crystal	symmetry	system	functional	remark	CBM effective mass [mₑ]	experiment
AgP2BiSe6	-	two-dimensional (2D) nanosheet, -3% equibiaxial in-plane strain	GGA-PBE	-	0.21	-
GeSi2N4	Pm, #6	+2% (001) biaxial strain	vdW-DF-cx	-	0.42	-
Sr2HfTiO6	P4/mmm, #123	uniaxial strain ε = -1.5% along [100]	GGA-PBEsol	-	0.60	-
monoclinic NaOH	P21/m, #11	-2% (001) biaxial strain	GGA-PBE	-	0.49	-
Cs2SiF6	Fm-3m	on the lattice of Tl2SiF6	rev-vdW-DF2	-	0.49	-
BaPbZr2O6	Amm2	-	GGA-PBE	doubtful: the result may have an error that comes from the set-up or the analysis	0.62	-
AlB3N4	Imm2	at 2 GPa	PBE+D3(BJ)	-	0.55	-
nitratine (NaNO3)	R-3c	at 8 GPa	r2SCAN meta-GGA	doubtful	2.91	-
Lu4AlNbO10	Cc	-	AM05	doubtful	8.89	-
lonsdaleite (C)	-	-1% (0001) biaxial strain	SCC-DFTB (tight binding)	-	0.47	unstrained C (diamond, Fd-3m): electron mass 0.386 m_e (single crystal, conductivity, time-resolved cyclotron resonance)
Zn4TeSSe2	P3m1, #156	+1% (0001) biaxial strain	r2SCAN meta-GGA	-	0.15	-
InGaO3	Cm	+2% uniaxial strain along [001]	DFT-LDA	-	0.18	-
BaCaW2O8	I-4	at 10 GPa	r2SCAN meta-GGA	-	2.15	-
Mg2ZnO3	P-3m1, #164	uniaxial strain ε = +1.6% along [0001]	AM05+U	-	0.31	-
InAl3N4	Cm, #8	uniaxial strain ε = +3% along [010]	r2SCAN meta-GGA	-	0.25	-
Al3As2Sb	P3m1, #156	+4.5% shear deformation between [11-20] and [1-100]	GGA-PBEsol	-	0.34	-
Ba2ZrSnO6	P4/mmm, #123	uniaxial strain ε = +3% along [001]	WC	-	0.30	-
Pb2TiSnO6	P4mm, #99	+3.6% (110) biaxial strain	GGA-PBEsol	-	0.49	-
Pb2GaNbO6	Amm2, #38	-	GGA-PBE	doubtful	2.42	-
SiGe	R3m, #160	-1% (11-20) biaxial strain	GGA-PBEsol	doubtful: the gap is so narrow that the bands may be inverted	0.28	-
Ag2TiWO6	R3	-	LDA+U	doubtful	1.42	-
Cd4TeS3	P-43m, #215	+2.4% [111] uniaxial strain, lateral dimensions fixed	GGA-PBEsol	-	0.08	-
La8N4S3Se3	Pm, #6	-	GGA-PBEsol	-	0.85	-
Sn3GeO8	C2/m, #12	-4.5% [100] uniaxial strain, lateral dimensions fixed	GGA-PBEsol	-	0.18	-
Cd4SSe2Te	Cm, #8	uniaxial strain ε = -2% along [010]	GGA-PBE	-	0.06	-
Mo2SSe3	P-3m1, #164	-1.5% (0001) biaxial strain	GFN1-xTB (tight binding)	doubtful: it relaxed to a cell whose proportions differ from the given one's by over 8%	1.29	-
W2Mo2S7Se	P3m1	-2% biaxial strain in the (0001) plane	DFT-LDA	-	0.51	-
P2S5	Fdd2, #43	-	GGA-PBEsol	-	0.62	-
gamma-TeO2	-	uniaxial strain ε = +0.8% along [100]	GGA-PBE	-	0.72	-
ScAl3O6	Pm	-	GGA-PBE	-	0.54	-
cubic SrTiO3	-	-	r2SCAN+rVV10	-	0.59	electron mass 1.8 mₑ (roughly, a density-of-states mass, at light doping, below 9 K, from the electronic specific heat, on Nb-doped single crystals)
ScPb2TaO6	Pmm2, #25	uniaxial strain ε = +2% along [001]	GGA-PBE	-	0.35	-